Heusler MnPd$_2$In, +3% biaxial strain in the (001) plane, other dimensions held / DFT (LDA) / average DOS within approximately ±0.2 eV of the Fermi level 0.511 states/eV per atom / Fermi-surface average of v$_F$ 6.484 10⁵ m/s / DOS spin polarization near E$_F$ -24.98 % / maximum site-projected spin moment 3.709 μB / MCA energy (positive for easy-axis anisotropy) 0.017 meV per atom / MAE density (easy axis if positive) 0.170 MJ/m³; vs measured: unstrained MnPd2In (Fm-3m): ordered moment 4.3 μB (powder, for Mn, neutron diffraction)
SrCaS4 in P4/nbm / DFT-r2SCAN / computed E$_g$ 1.60 eV
dipotassium ditelluride in Pbam, on the lattice of RbTe / B3LYP / computed E$_g$ 1.86 eV
zirconium in Fm$\bar{3}$m / DFT-PBEsol / cell volume per atom 22.2 Å3/atom; vs measured: Zr (Im-3m): volume 23.72 Å³/atom (diffraction)
palladium monosilicide in Pm$\bar{3}$m / DFT (LDA) / average DOS within approximately ±0.2 eV of the Fermi level 0.353 states/eV per atom / Fermi-surface average of v$_F$ 9.012 10⁵ m/s
InGa$_2$TeSe$_2$ in P3m1, at 1.5 GPa / vdW-DF2 (remark: doubtful: the gap is so narrow that the bands may be crossed or inverted) / computed minimum direct band gap 0.106 eV
ScCr$_2$AlO$_6$ in R3, +1.6% uniaxial strain along [0001] / M06 / computed E$_g$ 4.31 eV
MgHg$_3$S$_2$Se$_2$ in R$\bar{3}$m / SevenNet-l3i5 (machine-learned potential) / cell volume per atom 22.2 Å3/atom
Rb$_2$AgCrI$_6$ in P$\bar{3}$m1 / DFT-HSE06 / maximum site-projected spin moment 3.235 μB
HfTaSiGe in P2$_1$/m / PET-OMat-S (machine-learned potential) / cell volume per atom 16.9 Å3/atom
ruthenium oxide in C2/m / DFT-HSE06 / cell volume per atom 11.0 Å3/atom; vs measured: RuO2 (P42/mnm): volume 10.46 Å³/atom (diffraction)
PdNi$_3$Ge$_2$ in P4mm / DFT-r2SCAN / heat of formation -0.33 eV atom⁻¹
Ba3ScFe2O9 in P-3m1 / BEEF-vdW / net spin moment 0.46 μB per atom
WZr2Mo2C5 in R3m / PET-OMAD-S (machine-learned potential) / lowest optical phonon frequency at Γ (imaginary shown as negative) 40.25 cm^-1
Nb2Si3C5 in I-4m2 / DFT-r2SCAN / heat of formation -0.09 eV atom⁻¹
AuBSe$_2$ in I$\bar{4}$2d / DD-r²SCANH / computed E$_g$ 1.49 eV
Zr6MnSn2 in P-62m, at 4 GPa / SOGGA11 / cell volume per atom 21.4 Å3/atom
NbOF$_2$ in P4/mmm / MS0 / average DOS within approximately ±0.2 eV of the Fermi level 0.482 states/eV per atom / Fermi-surface average of v$_F$ 4.151 10⁵ m/s
Fe2AlB2 in Cmmm, +1.6% biaxial strain in the (001) plane / DFT-PBEsol / average DOS within approximately ±0.2 eV of the Fermi level 0.560 states/eV per atom / DOS spin polarization near E$_F$ -11.03 % / maximum site-projected spin moment 1.141 μB / E$_{strain}$ 6.498 meV per atom / mean in-plane stress σ$_∥$ (positive = tensile) 7.038 GPa; vs measured: unstrained Fe2AlB2 (Cmmm): ordered moment 1.22 μB (for Fe, 5 K, SQUID saturation magnetization per Fe atom)
Cd$_2$GeSe$_4$ in Ama2 / DFT-r2SCAN / crystal density 5.176 g/cc / avg. NN distance r$_{NN}$ 2.458 Å / lattice constant a 7.917 Å / b lattice parameter 8.035 Å / c-axis length 12.37 Å
La3TiO4Cl5 in Pnma / r²SCAN+D3(BJ) / direction-averaged hole mass m$_h$ (harmonic mean) 0.919 m_e
BaMgAgGa in R3m, +3.6% uniaxial strain along [0001], other dimensions held / DFT-r2SCAN / average DOS within approximately ±0.2 eV of the Fermi level 0.616 states/eV per atom / Fermi-surface average of v$_F$ 3.795 10⁵ m/s / σ (uniaxial, tension positive) 1.954 GPa
Mo$_2$TiPtSe$_8$ in P2/m, at 2 GPa / rev-vdW-DF2 / average DOS within approximately ±0.4 eV of the Fermi level 0.659 states/eV per atom
Mg$_2$Pt$_2$ZnIn in P$\bar{4}$m2 / MACE-MPA-0 (machine-learned potential) / lowest optical phonon frequency at Γ (imaginary shown as negative) 61.22 cm^-1